Calculations on PtK$_{2}$C$_{2}$ in P$\bar{3}$m1 with PET-OMat-S (machine-learned potential) yield a V/N of 25 Å3/atom.
With DFT-PBEsol, we obtain for Zn$_{2}$HgCdS$_{4}$ in P3m1 (P3m1 ordered phase, 30% dissimilar pairs) a directionally averaged hole effective mass (harmonic mean) of 0.445 m0 and an E − E(P3m1 order, 20% unlike pairs) of 0.744 meV atom⁻¹.
With PET-OMat-S (machine-learned potential), we obtain for Ge$_{4}$S$_{5}$TeSe$_{2}$ in Cm a heat of formation of -0.1 eV per atom.
Calculations on face-centered cubic iridium with DFT-PBE yield an average DOS within approximately ±0.2 eV of the Fermi level of 0.951 states/eV per atom, an average band velocity magnitude at E$_{F}$ of 7.722 10⁵ m/s, a VRH shear modulus G of 208.7 GPa, an E$_{Hill}$ of 520.0 GPa, an elastic stiffness coefficient c$_{11}$ of 546.6 GPa and an elastic stiffness coefficient c$_{12}$ of 238.1 GPa. Experimentally, it has a shear modulus of 209 GPa (fcc), a Young's modulus of 538 GPa (fcc), a C11 of 600 GPa (single crystal, 294 K) and a C12 of 242 GPa (single crystal, 300 K).
Calculations on NiCo$_{3}$Mn in R3m (at a pressure of 4 GPa) with DFT-PBEsol yield an average DOS within approximately ±0.2 eV of the Fermi level of 1.323 states/eV per atom, an electron spin polarization in an energy window around E$_{F}$ of -22.97 % and a maximum site-projected spin moment of 1.539 μB.
With DFT-PBE, we obtain for FeSi-type ruthenium monosilicide a softest optical mode frequency at q = 0 (negative if unstable) of 160.1 cm⁻¹.
Calculations on CuLiS in P6$_{3}$/mmc (+3% (0001) biaxial strain, out-of-plane dimension fixed) with DFT-r2SCAN (remark: doubtful) yield an orientationally averaged electronic relative permittivity ε$_{r}$,∞ of 7.227 and a n$_{∞}$ (orientational average) of 2.688.
With DFT-PBE, we obtain for SrMgSeTe in R3m a V/N of 29 Å3/atom.
With PET-OMat-S (machine-learned potential), we obtain for Ti$_{4}$HfC$_{2}$N$_{3}$ in R3m a heat of formation of -1.4 eV per atom.
With rVV10, we obtain for Bi$_{2}$Sr$_{2}$Te$_{5}$ in P$\bar{3}$m1 a V/N of 38 Å3/atom.
With r2SCANh, we obtain for Tl3TaSe4 in I-43m a calculated energy gap of 2.8 eV.
With DFT-r2SCAN, we obtain for WS$_{3}$ (tungsten trisulfide) in P6/mmm (at a pressure of 8 GPa) a lattice parameter along the a axis of 8.776 Å, a cell length c of 4.542 Å, a crystallographic density D$_{x}$ of 4.604 g/cm3, a mean distance to the closest neighbouring atom of 2.283 Å and a mean S-site bond distance (CN = 2) of 2.286 Å.
With HSE03, we obtain for B$_{4}$NP$_{3}$ in R3m a calculated energy gap of 1.5 eV.
With DFT-PBEsol, we obtain for rutile-type chromium dioxide (under biaxial strain of -2.4% in the (110) plane) a calculated energy gap of 0.0 eV.
With PET-MAD-S 1.6 (machine-learned potential), we obtain for Ta3NbC4 in Pmmm (+1.5% uniaxial strain along [001]) a V/N of 11 Å3/atom.
Calculations on WNbS$_{4}$ in P$\bar{6}$m2 with GFN1-xTB (tight binding) yield a bulk elastic modulus of 57 GPa.